Simulation summary

We ran GW (G0W0 from r²SCAN) on MgAg2GeS4 [I-42m] and found that its calculated smallest direct gap is 2.166 eV.

We ran HSE on MgScZnNi [F-43m] and found that its volume per atom is 16 Å3/atom.

We ran r²SCAN+D4 on cristobalite-type PNO [I2_12_12_1] and found that its volume per atom is 12 Å3/atom.

We ran r²SCAN on ZnHgSeTe [Cm] and found that its Hill-averaged shear modulus G_H is 17.49 GPa, its VRH Young's modulus is 46.82 GPa, its frequency of the highest optical mode at Γ in the computed cell is 213.5 1/cm, its Poisson's ratio (Hill) is 0.339, its longitudinal wave speed c_L in a polycrystal is 3.252 km s⁻¹ and its S-wave velocity of the polycrystalline material is 1.606 km s⁻¹.

When Li4PbSb2 [R-3m] is calculated with r²SCAN, the lowest zone-center optical phonon frequency (negative if imaginary) is 45.88 1/cm.

We ran OFR2 on Fr2LuAgI6 [Fm-3m] and found that its volume per atom is 41 Å3/atom.

When ZrGa2Ge [I4/mmm] is calculated with PET-OMAD-S (machine-learned potential), the C44 is 43.30 GPa, the Poisson's ratio (Hill) is 0.261, the longitudinal wave speed c_L in a polycrystal is 4.934 km s⁻¹, the S-wave velocity of the polycrystalline material is 2.806 km s⁻¹ and the elastic-constant Debye temperature T_D is 361.5 K.

We ran r²SCAN on AgSnSb [F-43m] (+2.25% uniaxial strain along [001], other dimensions held) and found that its strain energy E_s is 3.517 meV/atom and its applied uniaxial stress (σ > 0 for tension) is 1.850 GPa.

We ran r²SCAN on Sr2PbSnO6 [P2_1/c] (at 4 GPa) and found that its volume per atom is 14 Å3/atom.

When Ti3CO8 [P1] is calculated with HISS (remark: without LO-TO splitting), the highest-frequency Γ mode without LO–TO splitting is 1190 1/cm.

When Ba6SrMg2Ca3 [Imm2] is calculated with PET-OMAD-S (machine-learned potential), the formation energy is 0.0 eV/atom.

When Sc3Co2Ga [P4/mmm] (-3.6% uniaxial strain along [001], other dimensions held) is calculated with DFT-LDA, the net magnetic moment μ is 0.1 μB/atom.

We ran HSE on Pd2AuCu [P4/mmm] (remark: doubtful: it includes the strain energy of another functional's geometry) and found that its formation energy is -0.2 eV/atom.

When MnCo2Ga3 [P4/mmm] (-3.6% biaxial strain in the (110) plane) is calculated with PET-OMat-S (machine-learned potential), the volume per atom is 12 Å3/atom.

When SrOF [C2/m] (on the lattice of CaOF) is calculated with r²SCAN (remark: without LO-TO splitting), the highest-frequency Γ mode without LO–TO splitting is 983 1/cm.

When Cu2Al3 [I4/mmm] is calculated with GGA-PBEsol, the near-Fermi-level density of states (DOS, window half-width ≈ 0.2 eV) is 0.338 states/eV per atom.

We ran r²SCAN on KSnSb [P3m1] and found that its mass density is 4.195 g/cm^3, its mean NN distance is 3.131 Å, its unit cell dimension a is 4.408 Å, its c is 6.577 Å and its avg. NN distance at the K site (6 neighbors) is 3.622 Å.

When YCoAl5 [P4/mmm] is calculated with r²SCAN (remark: without LO-TO splitting), the highest-frequency Γ mode without LO–TO splitting is 397 1/cm.

When Fr2MoCuI6 [Fm-3m] is calculated with EV93 (remark: not the ground state), the net magnetic moment μ is 0.3 μB/atom.

We ran r²SCAN on Co2PbGe2 [P-3m1] (remark: without LO-TO splitting) and found that its highest-frequency Γ mode without LO–TO splitting is 317 1/cm.

We ran GGA-PBEsol on TlTeS [P1] (+1.5% biaxial strain in the (001) plane) and found that its lowest zone-center optical phonon frequency (negative if imaginary) is 34.03 1/cm.

When CoInSi [P2_1/m] (+3% biaxial strain in the (010) plane) is calculated with r²SCAN+rVV10, the calculated band gap is 0.0 eV.

We ran PBEsol+SOC on fluorite-type AuIn2 (-1.6% uniaxial strain along [111]) and found that its volume per atom is 23 Å3/atom. In experiments on unstrained AuIn2 (Fm-3m), the volume is 22.91 Å³/atom (diffraction).

When TeO3 (tellurium trioxide) [R-3c] is calculated with RS-DDH, the calculated smallest direct gap is 3.267 eV.